Computed values

compound, symmetry, method, result, experimental value
SrMnN2, R-3m, r2SCAN, density 5.87 g/cm³; energy above competing phases 260 meV/atom; cohesive energy 4.23 eV/atom, -
Cs2HgGeTe4, I-42m, r2SCAN+rVV10, shear modulus 9.3 GPa; Young's modulus 24.1 GPa, -
Hf2BTe MAX phase, -, PBE, formation energy -0.76 eV per atom, -
RbAgSe (rubidium silver selenide), P4/nmm, r2SCAN, volume 28.3 Å³ per atom, -
intermetallic GdLuNi4, F-43m, r2SCAN, formation energy -0.39 eV per atom, -
RuRhZnSb (ruthenium rhodium zinc antimonide), P4/nmm, r2SCAN, bulk modulus 196 GPa, -
Cu3Ti2O6 (copper titanium oxide), C2/m, r2SCAN, formation energy -2.06 eV per atom, -
BiMnO(AsO4), P-1, "PBEsol+DMFT at 600 K, paramagnetic", largest instantaneous local moment along one axis by DMFT 4.87 μB; paramagnet's largest lasting local moment along one axis by DMFT 4.9 μB, -
ordered Ta0.5Nb0.5C, Fd-3m, r2SCAN, volume 11.2 Å³ per atom, -
YAl3Si (yttrium aluminum silicide), P3m1, PBE, net magnetic moment 0.00 μB per atom, -
CaO2H2, Pca21, "the learned potential PET-MAD, at its own relaxed structure and not DFT's", "volume in a learned potential, at its own relaxed structure 9.46 Å³ per atom; formation energy in a learned potential, at its own relaxed structures -1.979 eV per atom; energy above rivals in a learned potential, at its own relaxed structures 43 meV per atom", "CaO2H2 (P-3m1): formation enthalpy = -986.1 kJ/mol, or -2.044 eV/atom (298.15 K, assessed experimental reference value); CaO2H2 (P-3m1): volume = 10.96 Å³/atom (diffraction)"
Ca8GeC, Fm-3m, PBE, density 1.96 g/cm³; energy above competing phases 178 meV/atom; cohesive energy 2.70 eV/atom; states at Fermi level 1.05 per eV per atom, -